1. LiTa12O12 in Im-3m, No. 229: r2SCAN meta-GGA bulk modulus B0 274 GPa
2. CaRhGa2 in Cmcm: r2SCAN meta-GGA bulk modulus B0 61 GPa
3. Sr2AgHgSnBi in P3m1, No. 156: r2SCAN+rVV10 bulk modulus B0 41 GPa
4. YFeAl2 in Cmcm, No. 63: r2SCAN meta-GGA bulk modulus B0 86 GPa
5. Fe3Sb in P6_3/mmc, No. 194: r2SCAN meta-GGA bulk modulus B0 116 GPa
6. Lu2CdS4 in I-42d, No. 122: r2SCAN meta-GGA bulk modulus B0 58 GPa
7. MnMoO4 in I4_1md, No. 109: r2SCAN meta-GGA bulk modulus B0 155 GPa
8. pyrite-type NiS2 in Pa-3, No. 205: r2SCAN meta-GGA bulk modulus B0 94 GPa; vs lab value: bulk modulus 109 GPa (vaesite, linear P-V fit to 4 GPa, static compression)
9. bridgmanite (MgSiO3) in Pnma: r2SCAN meta-GGA bulk modulus B0 257 GPa; vs lab value: bulk modulus 261 GPa (perovskite, powder, 300 K, Birch-Murnaghan fit to XRD P-V-T data)
10. La2Mo2O7 in Fd-3m: r2SCAN meta-GGA bulk modulus B0 188 GPa
11. Tl4SnS3 in Cc, No. 9: r2SCAN+rVV10 bulk modulus B0 22 GPa
12. LaRhGa4Ge2 in P4/mmm: r2SCAN meta-GGA bulk modulus B0 94 GPa
13. Fe6WO12 in R-3: r2SCAN meta-GGA bulk modulus B0 161 GPa
14. CuCr2O6 in P4_2/mnm, No. 136: r2SCAN+U+rVV10 bulk modulus B0 218 GPa
15. Fe6TeO12 in R-3, No. 148: r2SCAN meta-GGA bulk modulus B0 147 GPa
16. Co6CuP4 in P-6m2, No. 187: r2SCAN meta-GGA bulk modulus B0 228 GPa
17. CdZn4Te5 in I-4, No. 82: r2SCAN meta-GGA bulk modulus B0 48 GPa
18. HfNb3Fe8 in P3m1, No. 156: r2SCAN meta-GGA bulk modulus B0 167 GPa
19. Cu5FeSc6O13 in P-6m2, No. 187: r2SCAN+U bulk modulus B0 157 GPa
20. TaMn2 in P63/mmc: r2SCAN meta-GGA bulk modulus B0 119 GPa
21. Na-ordered P2-NaCo2O4 in Pmmn, No. 59: r2SCAN+U bulk modulus B0 100 GPa
22. CoPd2Te2 in C2, No. 5: GGA-PBEsol bulk modulus B0 103 GPa
23. MgPd6Ga8 in R-3, No. 148: r2SCAN meta-GGA bulk modulus B0 122 GPa
24. V3CS2 in P6_3/mmc, No. 194: r2SCAN meta-GGA bulk modulus B0 134 GPa
25. Cu2Zn2MnSnO6 in Pm: r2SCAN+U bulk modulus B0 134 GPa
26. BaZrSe2S in Pnma: r2SCAN+rVV10 bulk modulus B0 55 GPa
27. Ba3Ti3H2O6 in Cmcm, No. 63: r2SCAN meta-GGA bulk modulus B0 100 GPa
28. Co4SbTe3 in P6_3/mmc, No. 194: r2SCAN meta-GGA bulk modulus B0 87 GPa
29. LiBiO3 in Pccn, No. 56: r2SCAN+rVV10 bulk modulus B0 103 GPa
30. YCoGe2 in Cmcm, No. 63: r2SCAN meta-GGA bulk modulus B0 115 GPa
31. W2Mo2Mn3 in P6/mmm: GGA-PBEsol bulk modulus B0 308 GPa
32. FeNiAs in P4/nmm, No. 129: r2SCAN meta-GGA bulk modulus B0 146 GPa